First-principles data

Crystal & Space group & System & Method & Mean lattice thermal conductivity at 300 K [W/(m K)] & Lattice thermal conductivity across the c axis at 300 K [W/(m K)] & Lattice thermal conductivity along the c axis at 300 K [W/(m K)] & Mean lattice thermal conductivity at 300 K with a single isotope of each element [W/(m K)] & lab value \\
\hline
CaZn$_{2}$P$_{2}$ & P-3m1, No. 164 & -1% strain applied along the [0001] axis & PET-OMat-S (machine-learned potential) & 5.338 & 5.744 & 4.525 & 5.496 & unstrained CaZn2P2 (P-3m1): thermal conductivity 3.3 W/(m K) (295 K, experimental lattice thermal conductivity) \\